chalcopyrite InAgSe2 (110) [No. 122], 6.6 Å film / r2SCAN / surface energy σ: 0.4 J m-2
ZnBeSe2 [No. 156] / revPBE / computed largest eigenvalue gap in the neighborhood of the Fermi level: 2.224 eV / computed E_LUMO − E_HOMO: 2.224 eV
Bi2MnTe4 [No. 166] / LDA / largest local spin magnetic moment μ_spin: 4.570 μ_B; vs observed: ordered moment = 4.04 μB (for Mn, 10 K, neutron powder diffraction)
ordered Ge0.125Si0.875 [No. 25], Sb dopant on a Ge site (Sb(Ge)), 1 in 4 / PBE (remark: doubtful: it includes the strain energy of another functional's geometry) / substitutional energy: 0.9 eV